Calculations on GaAl2P2Sb (Imm2, #44) with DFT-HSE06 yield a calculated energy band gap of 1.47 eV. Calculations on Ba2HfPdO6 (Fm-3m) with DFT-r2SCAN yield a cell volume per atom of 13.6 Å3/atom. With DFT-PBEsol, we obtain for CsBe4P2As (P4/mmm, #123) a softest optical mode frequency at q = 0 (negative if unstable) of 62.93 cm^-1. With DFT-r2SCAN, we obtain for monoclinic BaCO3 (under 4 GPa pressure) a cell volume per atom of 13.8 Å3/atom. As measured, BaCO3 (Pnma) at ambient pressure has a volume of 15.23 Å³/atom (diffraction). With DFT-r2SCAN, we obtain for ordered Mg0.5Zn0.5S0.5Se0.5 (R3m, #160) (under 1 GPa pressure) (remark: without LO-TO splitting) a highest phonon wavenumber at q = 0 (without LO–TO splitting) of 395 cm^-1. With PET-OMat-S (machine-learned potential), we obtain for In3B3As4Sb2 (P3m1, #156) a cell volume per atom of 22.7 Å3/atom. With DFT-HSE06, we obtain for TaNi2 (Cmmm) a softest optical mode frequency at q = 0 (negative if unstable) of 64.41 cm^-1. With DFT-PBEsol, we obtain for CaIn2Te4 (I4/m) an incompressibility of 17 GPa. Calculations on ordered MgS0.2Se0.8 (Immm, #71) (under 2 GPa pressure) with DFT-r2SCAN (remark: without LO-TO splitting) yield a highest phonon wavenumber at q = 0 (without LO–TO splitting) of 329 cm^-1. With PET-OMat-S (machine-learned potential), we obtain for Ti6ZnAs2 (P-62m, #189) (remark: without LO-TO splitting) a highest phonon wavenumber at q = 0 (without LO–TO splitting) of 314 cm^-1. Calculations on Sc3Zn2Ga (P-3m1) (+1.6% biaxial strain in the (0001) plane, other dimensions held) with DFT-PBEsol yield a near-Fermi-level density of states (DOS, window half-width ≈ 0.2 eV) of 0.810 states/eV per atom, an E(ε) − E(0) of 6.163 meV per atom and a ⟨σ∥⟩ (tension positive) of 3.319 GPa. Calculations on NbCo3Al2 (P4/mmm, #123) with optB88-vdW yield a cell volume per atom of 12.3 Å3/atom.